DFT results

Task: estimate the PBE result for the (010) surface plane of TiTaAl6 [C2/m] (3.8 Å thin film).
Answer: work function 3.9 eV

As measured, Ba (bcc, Im-3m) has a work function of 2.5 eV (photoelectric).
Task: estimate the MS2 result for the (111) surface plane of Ba [Fm-3m] (7.1 Å thin film).
Answer: work function 2.4 eV

Q: What does PBE give for the (010) surface of ScNbSi2 [Pmc21] (5.2 Å film)?
A: The work function is 4.0 eV.

Q: What does PBE give for a (100) film of TiSi (about 10 Å thick, with C for the outermost Si)?
A: The work function is 2.9 eV.

Q: What does PBE give for the (010) surface plane of HfVSi4 [Amm2] (7.1 Å thin film)?
A: The work function is 4.5 eV.

Q: What does PBE give for the (11-20) surface plane of NaSn2As2 [R-3m] (8.1 Å thin film)?
A: The work function is 4.4 eV.

Q: What does RPBE give for a (001)-oriented film of AuGa (~13 Å thick, outermost Ga replaced by Zn)?
A: The work function is 3.6 eV.

Q: What does PBEsol give for the (010) surface plane of IrAl3 [C2/m] (4.4 Å thin film)?
A: The work function is 4.6 eV.

Task: estimate the PW91 result for the (100) surface plane of CaNi2As2 [I4/mmm] (6.2 Å thin film).
Answer: work function 4.1 eV

Q: What does PBE give for the (11-20) surface of PdNi [R-3m] (5.4 Å film)?
A: The work function is 4.7 eV.

Experimentally, WSi2 (I4/mmm) has a work function of 4.7 eV (300 K).
Task: estimate the PW91 result for the (110) surface plane of alpha-WSi2 (6.9 Å thin film).
Answer: work function 4.4 eV

Q: What does AM05 give for the (110) surface plane of PbGe [F-43m] (18.2 Å thin film)?
A: The work function is 4.1 eV.

Task: estimate the PBE result for the (100) surface plane of TaMoN [P4/nmm] (4.6 Å thin film).
Answer: work function 4.1 eV

Q: What does r²SCAN give for the (001) surface plane of NbPS [Immm] (6.0 Å thin film)?
A: The work function is 5.2 eV.

Q: What does PBEsol give for the (100) surface plane of TiTaS2 [Imm2] (4.9 Å thin film)?
A: The work function is 4.1 eV.

Task: estimate the PBEsol result for the (11-20) surface plane of eta-Hf3N2 (6.4 Å thin film).
Answer: work function 3.2 eV

Task: estimate the PBEsol result for the (11-20) surface plane of ZnAl3C3 [R3m] (5.1 Å thin film).
Answer: work function 4.2 eV

Q: What does PBE give for the (11-20) surface plane of CoFe [R-3m] (6.3 Å thin film)?
A: The work function is 4.2 eV.

Q: What does PBE give for the (010) surface of HfZr2MoC4 [Cm] (6.5 Å film)?
A: The work function is 3.6 eV.

Task: estimate the AM05 result for As substituting for S in a sheet of GaS (under +1.2% of biaxial strain in its plane, 25% As) (remark: doubtful).
Answer: work function 5.4 eV

Q: What does PBEsol give for the (100) surface plane of ε-Au3In (4.7 Å thin film)?
A: The work function is 4.8 eV.

Q: What does optB88-vdW give for a two-dimensional crystal of NbW2S6?
A: The work function is 5.9 eV.

Q: What does r²SCAN give for the (100) surface of TiNiSi2 [Pmn21] (9.5 Å film)?
A: The work function is 4.3 eV.

Task: estimate the r²SCAN result for the (010) surface plane of RhCo [Amm2] (7.4 Å thin film) (remark: doubtful).
Answer: work function 4.6 eV

Task: estimate the HSEsol result for the (110) surface plane of TaTe4 [P4/mcc] (18.4 Å thin film) (remark: doubtful).
Answer: work function 3.9 eV

Task: estimate the r²SCAN result for the (11-20) surface plane of Ti4HgPbC2 [P-6m2] (6.3 Å thin film).
Answer: work function 3.6 eV

As measured, TaS2 (P-3m1) has a work function of 5.2 eV.
Task: estimate the LDA result for a two-dimensional crystal of 1T-TaS2 (5-layer slab).
Answer: work function 5.3 eV

Q: What does PBE give for the (100) surface plane of HfIrSi2 [Pmn21] (12.1 Å thin film)?
A: The work function is 4.5 eV.

Q: What does PBE give for a (001)-oriented film of Cd (roughly 11 angstroms thick)?
A: The work function is 4.2 eV.

Task: estimate the PBEsol result for the (100) surface plane of SrPd2As2 [P4/nmm] (8.8 Å thin film).
Answer: work function 4.0 eV

Task: estimate the PBEsol result for the (11-20) surface plane of CsVBr3 [P63/mmc] (11.2 Å thin film) (remark: not the ground state).
Answer: work function 3.0 eV

Task: estimate the PBEsol result for the (100) surface plane of SrCdSi3 [I4mm] (7.0 Å thin film).
Answer: work function 3.5 eV